double perovskite Ba2LuTaO6: calculated and measured properties

Lattice constant a
- measured: 8.376 Å (diffraction)
- calculated, PBEsol: 8.352 Å
- calculated, HSE06: 8.384 Å
- calculated, r²SCAN: 8.385 Å